DFT results

When hexagonal BaCu [P6₃/mmc] (under biaxial strain of +3.6% in the (112̄0) plane) is calculated with GGA-PBE, the lattice constant a is 4.599 angstrom, the length of lattice vector c is 17.25 angstrom, the D_calc is 4.336 g/cm3, the mean NN distance is 2.963 angstrom, the minimum first-shell distance around Ba is 3.333 angstrom and the longest Ba–X distance (X = first-shell neighbor) is 3.420 angstrom. Experiment gives unstrained BaCu (P63/mmc) a = 4.499, c = 16.25 Å. We ran GGA-PBEsol on a two-dimensional crystal of Mo₂ReS₅Se (uniaxial strain of +1% parallel to the shortest primitive vector) and found that its lattice constant a is 3.175 angstrom, its cell length b is 16.63 angstrom, its mean NN distance is 2.385 angstrom, its distance between the outermost atomic planes is 3.226 angstrom, its minimum first-shell distance around Re is 2.345 angstrom and its longest Re–X distance (X = first-shell neighbor) is 2.523 angstrom. We ran GGA-PBEsol on tetragonal BaCuZrO₄ [I4mm] and found that its lattice constant a is 3.796 angstrom, its length of lattice vector c is 12.92 angstrom, its D_calc is 6.353 g/cm3, its mean NN distance is 2.088 angstrom, its minimum first-shell distance around O is 1.898 angstrom and its longest O–X distance (X = first-shell neighbor) is 2.116 angstrom. We ran GGA-PBEsol on VTi3Si4 [Pmmm] (-0.5% biaxial strain in the (001) plane) and found that its lattice constant a is 3.482 angstrom, its cell length b is 4.163 angstrom, its length of lattice vector c is 7.554 angstrom, its D_calc is 4.653 g/cm3, its mean NN distance is 2.556 angstrom and its minimum first-shell distance around V is 2.539 angstrom. When hexagonal MoReS₂Se₂ [P6̄m2] (under biaxial strain of -1% in the (0001) plane) is calculated with r2SCAN+D3(BJ), the lattice constant a is 3.164 angstrom, the length of lattice vector c is 12.80 angstrom, the D_calc is 7.548 g/cm3, the mean NN distance is 2.461 angstrom, the minimum first-shell distance around S is 2.401 angstrom and the longest S–X distance (X = first-shell neighbor) is 2.401 angstrom. We ran GGA-PBE on cubic Dy₆Ni₁₃Zn₄ [Im3̄m] and found that its lattice constant a is 8.933 angstrom. When cubic LiBiHfTiO₆ [F4̄3m] (pressurized to 6 GPa) is calculated with r²SCAN, the lattice constant a is 7.839 angstrom, the D_calc is 7.422 g/cm3, the mean NN distance is 2.092 angstrom, the minimum first-shell distance around Hf is 2.010 angstrom, the longest Hf–X distance (X = first-shell neighbor) is 2.010 angstrom and the relative change in volume ΔV/V0 is -2.913 %. When orthorhombic BeIBr [Ima2] (under biaxial strain of -1.2% in the (001) plane) is calculated with r2SCAN+D3(BJ), the lattice constant a is 5.689 angstrom, the cell length b is 5.878 angstrom, the length of lattice vector c is 10.99 angstrom, the D_calc is 3.900 g/cm3, the mean NN distance is 2.263 angstrom and the minimum first-shell distance around I is 2.412 angstrom. We ran r²SCAN on LaPbAlTiO6 [F-43m] and found that its lattice constant a is 7.721 angstrom, its D_calc is 7.460 g/cm3 and its mean NN distance is 2.076 angstrom. We ran PBE+U on monoclinic CdCrGeO₅ [C2/c] and found that its lattice constant a is 6.826 angstrom, its cell length b is 8.871 angstrom, its length of lattice vector c is 7.154 angstrom and its conventional unit cell angle β is 115.2 degrees. We ran rev-vdW-DF2 on CdCl2-type nickelous chloride (under biaxial strain of -1% in the (0001) plane) and found that its lattice constant a is 3.414 angstrom, its length of lattice vector c is 17.07 angstrom, its D_calc is 3.745 g/cm3, its mean NN distance is 2.375 angstrom, its minimum first-shell distance around Ni is 2.375 angstrom and its longest Ni–X distance (X = first-shell neighbor) is 2.375 angstrom. When unstrained NiCl2 (R-3m) is measured, a = 3.47 Å and the density is 3.544 g/cm³. When cubic ScPb₂AsS₆ [Fm3̄m] is calculated with GGA-PBEsol, the lattice constant a is 9.573 angstrom, the D_calc is 5.501 g/cm3 and the mean NN distance is 2.562 angstrom. When BaZnOS [Cmcm] (+2.4% biaxial strain in the (100) plane) is calculated with GGA-PBEsol, the lattice constant a is 3.866 angstrom, the cell length b is 13.09 angstrom, the length of lattice vector c is 6.208 angstrom, the D_calc is 5.303 g/cm3, the mean NN distance is 2.290 angstrom and the minimum first-shell distance around S is 2.306 angstrom. Experimentally, BaZnOS (Cmcm) has a = 3.962, b = 12.854, c = 6.117 Å (240 K, diffraction, on the paper's own axes). We ran GGA-PBEsol on monoclinic Ge₂BiSb₃Te₈ [Cm] (+1.5% strain applied along the [010] axis) and found that its lattice constant a is 26.14 angstrom, its cell length b is 4.314 angstrom, its length of lattice vector c is 7.354 angstrom, its D_calc is 6.996 g/cm3, its mean NN distance is 2.966 angstrom and its minimum first-shell distance around Sb is 3.006 angstrom. When Sn3Ge5 [Pm] is calculated with r²SCAN, the lattice constant a is 7.388 angstrom, the cell length b is 4.254 angstrom, the length of lattice vector c is 7.426 angstrom, the D_calc is 5.429 g/cm3, the mean NN distance is 2.562 angstrom and the conventional unit cell angle β is 109.5 degrees. We ran GGA-PBE on Mn9FeGa16 [R3m] and found that its lattice constant a is 12.79 angstrom and its length of lattice vector c is 7.987 angstrom. We ran LDA on zinc-blende Si₀.₅Ge₀.₅ (pressurized to 4 GPa) and found that its lattice constant a is 5.420 angstrom, its D_calc is 4.202 g/cm3 and its mean NN distance is 2.347 angstrom. When rhombohedral ordered NiGe₀.₂₅Si₀.₇₅ [R3] (under biaxial strain of -0.5% in the (0001) plane) is calculated with GGA-PBE, the lattice constant a is 6.402 angstrom, the length of lattice vector c is 8.059 angstrom, the D_calc is 6.821 g/cm3, the mean NN distance is 2.380 angstrom, the minimum first-shell distance around Ni is 2.357 angstrom and the longest Ni–X distance (X = first-shell neighbor) is 2.888 angstrom. When orthorhombic TlInSeTe [Ima2] (under biaxial strain of -1% in the (010) plane) is calculated with GGA-PBEsol, the lattice constant a is 6.866 angstrom, the cell length b is 8.286 angstrom, the length of lattice vector c is 8.122 angstrom, the D_calc is 7.558 g/cm3, the mean NN distance is 2.871 angstrom and the minimum first-shell distance around Tl is 3.433 angstrom. We ran GGA-PBE on perovskite SrVO₃ (non-spin-polarized) and found that its lattice constant a is 3.864 angstrom, its D_calc is 5.369 g/cm3 and its mean NN distance is 2.092 angstrom. Measurements on SrVO3 (Pm-3m) find a = 3.85 Å (polycrystal, 80% dense, 295 K, powder X-ray diffraction). We ran GGA-PBEsol on 8H-zinc monosulfide (pressurized to 6 GPa) and found that its lattice constant a is 3.705 angstrom, its length of lattice vector c is 24.25 angstrom, its D_calc is 4.490 g/cm3, its mean NN distance is 2.270 angstrom, its minimum first-shell distance around S is 2.269 angstrom and its longest S–X distance (X = first-shell neighbor) is 2.274 angstrom. When ZnS (8H, P63mc) at ambient pressure is measured, a = 3.82, c = 24.96 Å. When ZnS (phase not stated) at ambient pressure is measured, the density is 3980 kg/m³ (298 K). We ran r²SCAN on monoclinic Ge₂BiSbS₅ [Cm] (-0.5% strain applied along the [001] axis) and found that its lattice constant a is 12.37 angstrom, its cell length b is 5.517 angstrom, its length of lattice vector c is 8.650 angstrom, its D_calc is 4.724 g/cm3, its mean NN distance is 2.467 angstrom and its minimum first-shell distance around Ge is 2.348 angstrom. We ran GGA-PBEsol on rhombohedral Ga₄Al₃Sb₇ [R3m] and found that its lattice constant a is 4.342 angstrom, its length of lattice vector c is 74.38 angstrom, its D_calc is 4.972 g/cm3 and its mean NN distance is 2.654 angstrom. When orthorhombic ordered In₀.₇₅Al₀.₂₅P₀.₅As₀.₅ [Pmm2] (under biaxial strain of -1.5% in the (001) plane) is calculated with GGA-PBE, the lattice constant a is 4.135 angstrom, the cell length b is 4.150 angstrom, the length of lattice vector c is 12.11 angstrom, the D_calc is 4.661 g/cm3, the mean NN distance is 2.533 angstrom and the minimum first-shell distance around In is 2.568 angstrom. When trigonal ordered MoS₁.₇₅Se₀.₂₅ [P3m1] (under biaxial strain of -3% in the (0001) plane) is calculated with PBE+D3(BJ), the lattice constant a is 3.069 angstrom, the length of lattice vector c is 24.57 angstrom, the D_calc is 5.696 g/cm3, the mean NN distance is 2.391 angstrom, the minimum first-shell distance around S is 2.375 angstrom and the longest S–X distance (X = first-shell neighbor) is 2.383 angstrom. We ran PBE+U on orthorhombic Na₂MnFeO₃ [P2₁2₁2₁] and found that its lattice constant a is 6.438 angstrom, its cell length b is 6.452 angstrom and its length of lattice vector c is 9.412 angstrom. When orthorhombic KMn₄SbO₇ [Cmc2₁] is calculated with PBE+U, the lattice constant a is 6.423 angstrom, the cell length b is 11.01 angstrom and the length of lattice vector c is 10.36 angstrom. We ran r²SCAN on LaRhGe3 [I4mm] (-1.5% biaxial strain in the (110) plane) and found that its lattice constant a is 4.434 angstrom, its length of lattice vector c is 9.927 angstrom, its D_calc is 7.828 g/cm3, its mean NN distance is 2.572 angstrom, its minimum first-shell distance around La is 3.198 angstrom and its longest La–X distance (X = first-shell neighbor) is 3.545 angstrom. In experiments on unstrained LaRhGe3 (body-centred tetragonal, non-centrosymmetric, I4mm), a = 4.419, c = 10.049 Å (300 K, powder XRD). We ran PBE+U on monoclinic MnAsO₂F₂ [C2/c] and found that its lattice constant a is 11.56 angstrom, its cell length b is 5.156 angstrom, its length of lattice vector c is 5.493 angstrom and its conventional unit cell angle β is 104.5 degrees. When orthorhombic ordered Sn₀.₅Ge₀.₅O₂ [Cmmm] (under biaxial strain of +1.5% in the (010) plane) is calculated with GGA-PBE, the lattice constant a is 6.625 angstrom, the cell length b is 6.623 angstrom, the length of lattice vector c is 3.133 angstrom, the D_calc is 6.170 g/cm3, the mean NN distance is 1.977 angstrom and the minimum first-shell distance around O is 1.942 angstrom. We ran PBE+U on monoclinic Cs₄Rb₂Fe₂O₅ [C2/m] and found that its lattice constant a is 7.370 angstrom, its cell length b is 12.42 angstrom, its length of lattice vector c is 7.300 angstrom and its conventional unit cell angle β is 93.60 degrees. We ran r²SCAN on SnSi2Ge3 [Cc] (-1.5% biaxial strain in the (001) plane) and found that its lattice constant a is 6.902 angstrom, its cell length b is 11.98 angstrom, its length of lattice vector c is 7.022 angstrom, its D_calc is 4.750 g/cm3, its mean NN distance is 2.411 angstrom and its minimum first-shell distance around Sn is 2.596 angstrom.